crystal	symmetry	system	functional	atomic volume [Å³/atom]	measured
Bi3S3O2	I4/mmm, #139	at 2 GPa	rev-vdW-DF2	20	Bi3S3O2 (I4/mmm) at ambient pressure: volume 20.31 Å³/atom (diffraction)